| Crystal | Space group | Case | Functional | Remark | Result | measured |
|---|---|---|---|---|---|---|
| Zn$_2$HfO$_4$ | Pbca | - | r2SCAN | - | ρ 7.81 g/cc; energy relative to competing phases 90 meV atom⁻¹; cohesive energy (E$_{coh}$) 5.43 eV atom⁻¹ | - |
| ZrTiVMn$_3$ | P6$_3$mc | - | LDA | - | ρ 7.48 g/cc; N(E$_F$) 1.24 per eV per atom | - |
| CrTiN | P4/nmm | - | r2SCAN | - | E$_{form}$ -1.24 eV atom⁻¹ | - |
| GaNbSbO5 | P-3m1 | - | r²SCAN+rVV10 | - | ρ 5.07 g/cc; energy relative to competing phases 282 meV atom⁻¹; cohesive energy (E$_{coh}$) 5.35 eV atom⁻¹; N(E$_F$) 0.17 per eV per atom | - |
| Cs3TlI4 | R-3m | (01-18) surface | r²SCAN+rVV10 | - | surface formation energy 0.13 J/m^2 | - |
| (011) KNaAg$_2$(NO$_3$)$_2$F$_2$ surface | Imm2 | - | r2SCAN | perhaps lowered by a distortion | surface formation energy 0.24 J/m^2 | - |
| Ti$_3$NbFe$_6$Sb$_4$ | Cmm2 | double counting: fixed, bands: r2scan, kelvin: 600 | r²SCAN+DMFT at 600 K with a fixed double counting | - | share of the density of states projected onto magnetic ions at the poorer gap edge in dynamical mean-field theory (0 if there is no gap or a wide band sets it) 0.00 % | - |
| LiLaGe | P$\bar{6}$2m | non-spin-polarized | r2SCAN | - | E$_{form}$ -0.78 eV atom⁻¹ | - |
| Y8CoRhPd6Sb8 | F-43m | - | r²SCAN+rVV10 | - | modulus of rigidity (G) 48 GPa; Young's modulus E 123 GPa | - |
| Ag$_2$Zn$_2$O$_5$ | Pna2$_1$ | - | r²SCAN+rVV10 | - | magnetic moment per atom 0.00 μ_B/atom | - |
| dhcp La | P63/mmc | - | r2SCAN | - | volume 37.3 Å³/atom | volume = 37.42 Å³/atom (diffraction) |
| YAlMoN4 | Cmcm | - | r2SCAN | - | calculated band gap 1.39 eV | - |
| Cu$_5$InSe$_4$ | P6$_3$/mmc | - | r²SCAN+rVV10 | - | ρ 6.39 g/cc; energy relative to competing phases 104 meV atom⁻¹; cohesive energy (E$_{coh}$) 3.61 eV atom⁻¹; N(E$_F$) 0.13 per eV per atom | - |
| LaBiRuO$_5$ | P$\bar{1}$ | - | r²SCAN+rVV10 | - | ρ 8.09 g/cc; energy relative to competing phases 15 meV atom⁻¹; cohesive energy (E$_{coh}$) 5.54 eV atom⁻¹ | - |
| Ba5TbTe3 | P63/mmc | - | r2SCAN | 4f moments left out; the magnetic order is undecided | maximum atomic magnetic moment μ$_{max}$ 0.08 μ_B; saturation magnetic polarisation J$_s$ 0.03 T; modulus of the electron spin polarization P(E$_F$) 97 % | - |
| WN$_2$ | P$\bar{6}$m2 | - | PBEsol | - | modulus of rigidity (G) 240 GPa; Young's modulus E 595 GPa | - |
| Be$_3$Bi$_2$P$_4$ | P2 | - | r²SCAN+rVV10 | - | magnetic moment per atom 0.00 μ_B/atom | - |
| LuOsPd | P3m1 | - | r2SCAN | - | ρ 14.83 g/cc; energy relative to competing phases 83 meV atom⁻¹; cohesive energy (E$_{coh}$) 6.11 eV atom⁻¹; N(E$_F$) 0.68 per eV per atom | - |
| SrSiN2 | P21/c | - | HSE06 | - | calculated band gap 4.06 eV | band gap = 4.2 eV (powder, diffuse reflectance) |
| Cr$_3$Nb$_2$WO$_{12}$ | I4$_1$md | - | r²SCAN+U | - | volume 10.8 Å³/atom | - |
| TlLaTe$_2$ | Fm$\bar{3}$m | - | r²SCAN+rVV10 | - | magnetic moment per atom 0.00 μ_B/atom | - |
| Na$_6$Co$_4$O$_9$Cl | Cm | - | r²SCAN+U | - | maximum atomic magnetic moment μ$_{max}$ 1.10 μ_B; saturation magnetic polarisation J$_s$ 0.02 T; modulus of the electron spin polarization P(E$_F$) 3 %; lowest energy among non-FM spin configurations, referenced to FM 2358.7 meV per magnetic atom | - |
| Mo$_2$SiO$_5$ | R$\bar{3}$c | - | r2SCAN | - | maximum atomic magnetic moment μ$_{max}$ 0.57 μ_B; saturation magnetic polarisation J$_s$ 0.00 T; lowest energy among non-FM spin configurations, referenced to FM -5 meV per magnetic atom | - |
| Y$_2$Ni$_2$O$_5$ | C2/m | - | r²SCAN+U | - | E$_{form}$ -2.64 eV atom⁻¹ | - |